{"compound": "hexagonal terbium sesquioxide", "system": "biaxially strained by +1% in the (0001) plane", "method": "HSE06", "net magnetic moment [μB/atom]": 2.4}
{"compound": "Pd4Ni4Si3Ge", "space_group": "I4mm", "method": "HSE06", "volume [Å³/atom]": 13}
{"compound": "Au6Al", "space_group": "R-3", "system": "under 20 GPa pressure", "method": "mBEEF", "density of states within about 0.2 eV of the Fermi level [states/eV per atom]": 0.278}
{"compound": "Cs2CoSeSF", "space_group": "Cm", "method": "LDA", "remark": "doubtful", "hole mass (harmonic mean over directions) [m_e]": 2.539}
{"compound": "CsNa2TaTeSe3", "space_group": "Cm", "method": "PBEsol", "mean electron effective mass [m_e]": 0.92}
{"compound": "SnBiSe3", "space_group": "R-3", "system": "biaxially strained by -1.6% in the (0001) plane", "method": "HSE06+D3", "volume [Å³/atom]": 29}
{"compound": "ErOF (erbium oxyfluoride)", "space_group": "Cmme", "method": "r²SCAN", "largest spin moment on one atom [μB]": 2.916}
{"compound": "CaTa2O6 (calcium metatantalate)", "space_group": "C2/m", "method": "HSE06", "mean electron effective mass [m_e]": 1.17}
{"compound": "IrCoNi2Al4", "space_group": "Pmm2", "method": "r²SCAN", "density of states within about 0.4 eV of the Fermi level [states/eV per atom]": 0.450}
{"compound": "CoPt6Cu5", "space_group": "Immm", "method": "r²SCAN", "volume [Å³/atom]": 14}
{"compound": "Cu12Sn3Sb", "space_group": "Fmm2", "system": "lattice parameters set to Ag12Sn3Sb values", "method": "PBEsol", "mean distance to the nearest neighbour [Å]": 2.612, "mean distance from the Cu site to its 12 nearest neighbours [Å]": 2.955}
{"compound": "Ti5NbC3", "space_group": "P31m", "method": "PET-OMAD-S (machine-learned potential)", "lowest optical phonon at the zone centre (negative if imaginary) [cm⁻¹]": 214.7}
{"compound": "V9MoW", "space_group": "Cm", "system": "under 1.5 GPa pressure", "method": "r²SCAN", "density of states within about 0.4 eV of the Fermi level [states/eV per atom]": 1.311}
{"compound": "Nb2MoO8", "space_group": "Cmm2", "system": "lattice parameters set to V2MoO8 values", "method": "v2-sregTM", "mean electron effective mass [m_e]": 0.91}
{"compound": "Cu2SnGeS6", "space_group": "R3", "method": "r2SCAN+D3(BJ)", "formation energy [eV/atom]": -0.3}
{"compound": "KCu2PO4", "space_group": "I-42m", "method": "HSE06", "calculated band gap [eV]": 2.4}
{"compound": "MnCu4Al5", "space_group": "P4/mmm", "system": "biaxially strained by -2.25% in the (100) plane", "method": "PBEsol+DMFT", "largest lasting moment of a d shell in the paramagnet [μB]": 1.106, "largest instantaneous moment of a d shell [μB]": 2.113, "mass enhancement of the quasiparticles": 1.982}
{"compound": "SiSn", "space_group": "Pm-3m", "method": "HSE06", "calculated band gap [eV]": 0.0}
{"compound": "NbHfPt2S8", "space_group": "C2/m", "method": "rVV10", "density of states within about 0.4 eV of the Fermi level [states/eV per atom]": 0.269}
{"compound": "PbSrAsSbO6", "space_group": "F-43m", "method": "LDA", "mean electron effective mass [m_e]": 0.26}
{"compound": "AgInGa5", "space_group": "P4/mmm", "system": "biaxially strained by +2.4% in the (110) plane", "method": "r2SCAN+SOC", "density of states within about 0.2 eV of the Fermi level [states/eV per atom]": 0.345, "mean in-plane stress, positive in tension [GPa]": 0.473}
{"compound": "CrSe2 (chromium diselenide)", "system": "2D sheet", "method": "PET-OMat-S (machine-learned potential)", "remark": "not the ground state", "lowest optical phonon at the zone centre (negative if imaginary) [cm⁻¹]": 132.7}
{"compound": "LiIn2Se3I", "space_group": "Cm", "method": "HSE12s", "calculated band gap [eV]": 2.3}
{"compound": "Ba2TcS4", "space_group": "I4/mmm", "method": "PBEsol", "formation energy [eV/atom]": -1.4}
{"compound": "Cu2CrSe4", "space_group": "I-42m", "method": "HSE06", "calculated smallest direct gap [eV]": 1.048}
{"compound": "TiPt8", "space_group": "I4/mmm", "method": "r²SCAN", "lattice constant a [Å]": 8.359, "lattice constant c [Å]": 3.915, "density [g/cm³]": 19.53, "mean distance to the nearest neighbour [Å]": 2.730, "shortest distance from Ti to its first shell of neighbours [Å]": 2.738, "longest distance from Ti to its first shell of neighbours [Å]": 2.751, "observed": "a = 8.312, c = 3.897 Å (diffraction)"}
{"compound": "Zn3P2", "space_group": "R-3c", "method": "r²SCAN", "volume [Å³/atom]": 17, "observed": "Zn3P2 (P42/nmc): volume 18.59 Å³/atom (diffraction)"}
{"compound": "CV2", "space_group": "P-3m1", "system": "(11-20) plane strained biaxially by +2%, remaining dimensions unchanged", "method": "SCAN", "remark": "doubtful: the average over energy may be far from the value at the Fermi level itself, and can even change the other way", "density of states within about 0.2 eV of the Fermi level [states/eV per atom]": 0.423}
{"compound": "Ga4BPAs4", "space_group": "Imm2", "method": "PET-MAD-S 1.6 (machine-learned potential)", "shear modulus (Hill average) [GPa]": 53.51, "Young's modulus (Hill average) [GPa]": 130.1, "Poisson's ratio (Hill average)": 0.215, "Vickers hardness (empirical estimate) [GPa]": 8.080, "longitudinal speed of sound in a polycrystal [km/s]": 5.382, "transverse speed of sound in a polycrystal [km/s]": 3.241}
{"compound": "Pd2Pt6Ga", "space_group": "Imm2", "method": "PET-MAD-S 1.6 (machine-learned potential)", "volume [Å³/atom]": 15}
{"compound": "Ba3Mg6Pt3Ag2Au", "space_group": "Fmm2", "method": "HSE12s", "calculated band gap [eV]": 0.0}
{"compound": "MgZn5Te6", "space_group": "P3m1", "method": "MACE-MPA-0 (machine-learned potential)", "volume [Å³/atom]": 31}